ZnIrNbO6 (P4_2nm); r²SCAN; calculated bandgap energy: 0.2 eV
EuNi4B (P6/mmm); r²SCAN; calculated bandgap energy: 0.0 eV
Rb2HoYSe4 (P2/m); HSE06 (remark: 4f levels left out); calculated bandgap energy: 2.7 eV
K2P (R-3m); r²SCAN+rVV10; calculated bandgap energy: 0.4 eV
RbNiInCl6 (P312); r²SCAN+U+rVV10; calculated bandgap energy: 3.6 eV
ordered BiOI0.5Br0.5 (P4mm); HSE06; calculated bandgap energy: 2.3 eV; vs measured: BiOI0.5Br0.5 (alloy, P4/nmm): band gap = 1.81 eV (diffuse-reflectance absorption edge)
La2Pd4InSi3 (P-4m2); r²SCAN; calculated bandgap energy: 0.0 eV
Sr4VMoO8 (C2/m); HSE06; calculated bandgap energy: 1.8 eV
Np2O3Cl4 (P-1); HSE06; calculated bandgap energy: 2.4 eV
trirutile-type magnesium bismuthate; HSE06; calculated bandgap energy: 1.0 eV; vs measured: band gap = 1.61 eV (trirutile)
C9H13NO5 (P-1); r²SCAN+rVV10; calculated bandgap energy: 3.5 eV
CaPO3F·2H2O (P-1); HSE06; calculated bandgap energy: 7.2 eV
Rb2YPuSe4 (P2/m); HSE06; calculated bandgap energy: 2.0 eV
RbTaSBr4 (C2); HSE06; calculated bandgap energy: 2.9 eV
K2NbBr2Cl4 (C2/m); HSE06; calculated bandgap energy: 1.2 eV
GaSBr (Pca2_1); HSE06; calculated bandgap energy: 3.9 eV
RbK2Tl3Cl6 (C2/m); HSE06; calculated bandgap energy: 4.6 eV
CaMg5Se6 (C2/m); HSE06; calculated bandgap energy: 3.0 eV
Ba8Sr6Pt (R-3); r²SCAN; calculated bandgap energy: 0.0 eV
Cs2ReI6 (Fm-3m); HSE06; calculated bandgap energy: 2.0 eV
K2ThTeO6 (Fm-3m); HSE06; calculated bandgap energy: 5.1 eV
YAsS (I4/mmm); HSE06; calculated bandgap energy: 0.0 eV
C12H16Br2CuN4O4 (P21/c); HSE06; calculated bandgap energy: 3.9 eV
CoPd3Pt4 (I4/mmm); r²SCAN; calculated bandgap energy: 0.0 eV